Experimentally, Cu1 Se1 Tl1 (P4/nmm) has a = 4.087, c = 8.195 Å (X-ray diffraction). Within r²SCAN+rVV10, Cu1 Se1 Tl1 [No. 129] is found to have an a-axis lattice constant of 4.022 Å, a unit-cell parameter c of 8.307 Å, a mass per unit volume of 8.573 g cm⁻³, an average nearest-neighbor distance ⟨d_NN⟩ of 2.727 Å and a mean layer spacing of 8.307 Å. In the lab, BaTe (Fm-3m) shows a = 6.99 Å (rock-salt, 298 K) and a density of 5.13 g/cm³ (298 K). NaCl-type BaTe was studied in HSE, where its a-axis lattice constant equals 7.045 Å, its mass per unit volume equals 5.034 g cm⁻³, its average nearest-neighbor distance ⟨d_NN⟩ equals 3.522 Å and its average nearest-neighbor distance around Ba (CN = 6) equals 3.522 Å. Within r²SCAN, Al2 Ni1 Ti6 [No. 189] is found to have an a-axis lattice constant of 7.396 Å and a unit-cell parameter c of 3.068 Å. As2 Ga1 In6 Sb5 [No. 8] was studied in r²SCAN, where its a-axis lattice constant equals 7.816 Å, its cell length b equals 4.513 Å and its unit-cell parameter c equals 25.91 Å. Within GGA-PBEsol, a cadmium dopant on a copper site (site 2 of 2) in Ag5 Co7 Cu2 [No. 156] (16.7% Cd) is found to have an a-axis lattice constant of 2.645 Å, a unit-cell parameter c of 30.29 Å, a ⟨d⟩ from the doped site to its 12 NNs of 2.694 Å and a ΔV_atom/V_atom of 1.201 %. Within r²SCAN, a germanium dopant on a nitrogen site in N2 Sc4 Se3 [No. 12] (1 in 6) is found to have an a-axis lattice constant of 12.75 Å, a cell length b of 3.682 Å, a unit-cell parameter c of 9.477 Å, a ⟨d⟩ from the doped site to its 4 NNs of 2.629 Å and a ΔV_atom/V_atom of 4.920 %. A niobium dopant on a tantalum site in Pt1 Ta2 [No. 140] (1 in 16) was studied in r²SCAN, where its a-axis lattice constant equals 6.396 Å, its unit-cell parameter c equals 5.166 Å, its ⟨d⟩ from the doped site to its 15 NNs equals 3.115 Å and its ΔV_atom/V_atom equals 0.037 %. As measured, LiRhGa2 (Fm-3m) has a = 6 Å (single crystal, 295 K, single-crystal X-ray diffraction). Within r²SCAN, LiRhGa2 [Fm-3m] is found to have an a-axis lattice constant of 6.007 Å.